Computed values

Compound & Symmetry & expt. & Method & Remark & Result \\
\hline
HfNbPtS6 & P3m1 & - & rev-vdW-DF2 & - & DOS near E$_F$ (about ±0.2 eV) 0.290 states/eV per atom \\
GaBa & P$\bar{1}$ & - & LDA & - & DOS near E$_F$ (about ±0.2 eV) 0.671 states/eV per atom \\
AgIn$_4$Ni & P4/mmm & - & GGA-PBEsol & - & DOS near E$_F$ (about ±0.2 eV) 0.418 states/eV per atom \\
Co2AgCu2In & P3m1 & - & GGA-PBEsol & - & DOS near E$_F$ (about ±0.2 eV) 1.100 states/eV per atom; spin polarization near the Fermi level -62.63 %; maximum atom-resolved spin moment 1.100 μ_B \\
delta-niobium mononitride & - & C11 = 608 GPa (295 K, neutron scattering), Poisson's ratio = 0.26 (sound velocity); NbN (hexagonal epsilon-NbN, P63/mmc): longitudinal speed of sound = 8.77 km/s (ceramic, 300 K, ultrasonic interferometry) & r²SCAN & doubtful & DOS near E$_F$ (about ±0.2 eV) 0.434 states/eV per atom; c$_{11}$ 678.0 GPa; ν$_{VRH}$ 0.326; isotropic aggregate V$_P$ 7.735 km/s \\
Hf5Ga2N3 & R-3m & - & r²SCAN & - & DOS near E$_F$ (about ±0.2 eV) 0.302 states/eV per atom \\
MnLuOTe$_2$ & C2/m & - & v2-sregTM & - & DOS near E$_F$ (about ±0.2 eV) 0.237 states/eV per atom; spin polarization near the Fermi level 66.12 %; maximum atom-resolved spin moment 4.058 μ_B \\
ScLa$_2$Te & R$\bar{3}$m & - & LDA & - & DOS near E$_F$ (about ±0.2 eV) 1.587 states/eV per atom; Fermi velocity averaged over the Fermi surface 1.794 10⁵ m/s \\